ZrPtS3Se (space group Pm, No. 6) was studied in GGA-PBEsol (remark: doubtful: it includes the strain energy of another functional's geometry), where its heat of formation equals -0.92 eV/atom.
Within LDA, TiHfCN (space group R3m, No. 160) is found to have a heat of formation of -1.74 eV/atom.
Within mBEEF, Cu5S (space group C2/m, No. 12) (remark: doubtful: it includes the strain energy of another functional's geometry) is found to have a heat of formation of 0.14 eV/atom.
IrNi (space group Pm-3m) was studied in LDA, where its heat of formation equals 0.15 eV/atom.
Mn2NiAl3 (space group P4/mmm) was studied in BLYP (remark: doubtful: it includes the strain energy of another functional's geometry), where its heat of formation equals -0.36 eV/atom.
Sr3TiGeO7 (space group I4mm, No. 107) was studied in r²SCAN, where its heat of formation equals -2.99 eV/atom.
Within PET-MAD-S 1.6 (machine-learned potential), ordered Hg0.2Mg0.8S0.6Se0.4 (space group Imm2, No. 44) is found to have a heat of formation of -1.30 eV/atom.
Np2Rh2In (space group P4/mbm, No. 127) was studied in GGA-PBEsol, where its heat of formation equals -0.10 eV/atom.
Within HSE, Sc6Ag2Ga3Sn (space group I4mm, No. 107) is found to have a heat of formation of -0.51 eV/atom.
Y5N (space group R-3m) was studied in r2SCAN+SOC (remark: doubtful: it includes the strain energy of another functional's geometry), where its heat of formation equals -0.60 eV/atom.
TiSnPtS6 (space group R3, No. 146) was studied in MACE-MPA-0 (machine-learned potential) (remark: doubtful: it includes the strain energy of another functional's geometry), where its heat of formation equals -0.60 eV/atom.
Within vdW-DF, Pt3Al (space group Pmmn, No. 59) (remark: doubtful: it includes the strain energy of another functional's geometry) is found to have a heat of formation of -0.53 eV/atom. When Pt3Al (P4/mbm) is measured, the formation enthalpy is -280 kJ/mol (quoted from the de Boer 1988 and Pretorius 1991 compilations).
Within LDA, Mo2ReS3Se3 (space group Cm, No. 8) (remark: doubtful: it includes the strain energy of another functional's geometry) is found to have a heat of formation of -0.69 eV/atom.
IrCu (space group Pm-3m, No. 221) was studied in GGA-PBEsol, where its heat of formation equals 0.32 eV/atom.
SrCaMgPAs (space group Cmc21) was studied in GGA-PBEsol, where its heat of formation equals -1.09 eV/atom.
Within HSE, MgMoO4 (space group C2/c) (remark: doubtful: it includes the strain energy of another functional's geometry) is found to have a heat of formation of -2.24 eV/atom. Measurements on MgMoO4 (C2/m) find a formation enthalpy of -329.9 kcal/mol (298 K).
Within HSE, UPt4Cu (space group F-43m, No. 216) (remark: doubtful: it includes the strain energy of another functional's geometry) is found to have a heat of formation of -0.55 eV/atom.
Within HSE, Ba4Pd4Li3AgZn4 (space group R3m, No. 160) is found to have a heat of formation of -0.46 eV/atom.
Within GGA-PBEsol, Ba2ZrSnS6 (space group Pmn21) is found to have a heat of formation of -1.49 eV/atom.
Cu2ZnTiS2Se2 (space group Aem2, No. 39) was studied in PET-OMat-S (machine-learned potential), where its heat of formation equals -0.61 eV/atom.
Within SevenNet-0 (machine-learned potential), CaLuSeS (space group P4mm, No. 99) is found to have a heat of formation of -1.87 eV/atom.
Within PET-OMat-S (machine-learned potential), FeCu2Ga (space group P4/mmm) is found to have a heat of formation of -0.03 eV/atom.
NaPbLaBr6 (space group P3, No. 143) was studied in optB88-vdW (remark: doubtful: it includes the strain energy of another functional's geometry), where its heat of formation equals -2.13 eV/atom.
BaYCu2Ge2 (space group P-3m1) was studied in r²SCAN, where its heat of formation equals -0.62 eV/atom.